Computed values

Task: estimate the PET-MAD-S 1.6 (machine-learned potential) result for trigonal RbPbSbBr6 [P312].
Answer: average volume per atom 41.0 A^3/atom

Q: What does PBEsol give for monoclinic K5AuCl4 [C2/m]?
A: The average volume per atom is 31.5 A^3/atom.

Task: estimate the MACE-MPA-0 (machine-learned potential) result for Li3PSe4 [Pmn21] (at 1.5 GPa).
Answer: average volume per atom 22.7 A^3/atom

Q: What does LDA give for orthorhombic Rb3NbO4 [Imm2]?
A: The electron band mass is 0.53 m0.

Measurements on YGa2 (P6/mmm) find a volume of 21.10 Å³/atom (diffraction).
Q: What does BEEF-vdW give for orthorhombic YGa2 [Cmcm]?
A: The average volume per atom is 21.9 A^3/atom.

Task: estimate the rVV10 result for ReMoSSe3 [P3m1].
Answer: softest optical mode frequency at q = 0 (negative if unstable) 24.60 1/cm

Task: estimate the PBEsol result for rhombohedral Cd4BeSeTe4 [R3m].
Answer: formation energy from the elements -0.36 eV/atom

Task: estimate the PBEsol result for orthorhombic ordered Hf0.5Zr0.5PS [Imm2] (on the lattice of HfZrAs2S2).
Answer: softest optical mode frequency at q = 0 (negative if unstable) 100.2 1/cm

Q: What does r2SCAN-L give for trigonal AgZrSe2 [P-3m1]?
A: The formation energy from the elements is -0.94 eV/atom.

Q: What does LDA give for monoclinic K3AgZn2Se4 [Cm]?
A: The theoretical energy gap is 1.31 eV.

Q: What does LDA give for Mg4Se7O [R3] (remark: doubtful: it includes the strain energy of another functional's geometry)?
A: The formation energy from the elements is -0.96 eV/atom.

Task: estimate the rev-vdW-DF2 result for rhombohedral ordered Cd0.8Zn0.2S0.8Se0.2 [R3m].
Answer: hole eff. mass (directional harmonic avg.) 0.250 m0

Q: What does PBEsol give for tetragonal GaAl2P2Sb [I-4m2] (-3.6% uniaxial strain along [001])?
A: The elastic strain energy is 6.807 meV/atom and the tension-positive uniaxial stress is -2.467 GPa.

Task: estimate the PET-OMat-S (machine-learned potential) result for Fe8Ga [I4/mmm].
Answer: C44 101.1 GPa, Poisson's ratio ν_H in the Hill approximation 0.270, polycrystalline longitudinal sound velocity 5.245 km s⁻¹, transverse sound velocity v_t of the polycrystalline aggregate 2.946 km s⁻¹ and elastic Debye temperature θ_D 429.8 K

Task: estimate the r2SCAN+rVV10 result for monoclinic LuAlTa2O8 [P2/m].
Answer: electron band mass 0.94 m0

Measurements on unstrained As2Te3 (C2/m) find a band gap of 1.0 eV (298 K).
Q: What does HISS give for rhombohedral arsenic telluride (+0.8% biaxial strain in the (0001) plane)?
A: The theoretical smallest valence-to-conduction band gap at the same k-point is 0.549 eV.

Q: What does LDA give for orthorhombic sodium peroxide [Immm]?
A: The theoretical energy gap is 1.96 eV.

Task: estimate the optPBE-vdW result for LaGaAl [P63/mmc] (remark: without LO-TO splitting).
Answer: ω_max(Γ) 322 1/cm

Q: What does r2SCAN+rVV10 give for rhombohedral ordered Hg0.4Zn0.6S0.4Se0.6 [R3m]?
A: The hole eff. mass (directional harmonic avg.) is 0.208 m0.

As measured, unstrained C (phase not stated) has a band gap of 5.5 eV (indirect).
Q: What does r2SCAN+rVV10 give for rhombohedral graphite (C) [R-3m] (-3.6% biaxial strain in the (0001) plane)?
A: The theoretical energy gap is 0.00 eV.

Task: estimate the AM05 result for ZrZn2Si [P4/mmm] (on the lattice of TiZn2Si).
Answer: D(E) averaged from about 0.2 eV below to about 0.2 eV above E_F 0.221 states/eV per atom and mean carrier speed at the Fermi energy 8.848 10⁵ m/s

Task: estimate the RPA@r2SCAN result for OsPdAs [F-43m].
Answer: formation energy from the elements 0.15 eV/atom

Task: estimate the LDA result for tetragonal SrBrI [P4/nmm].
Answer: average volume per atom 31.9 A^3/atom

Task: estimate the HSE06 result for tetragonal cesium tin chloride [I4/mcm] (on the lattice of CsSnBr3).
Answer: average nearest-neighbor distance 3.136 Å and average distance from the Cl site to its 2 nearest neighbors 2.923 Å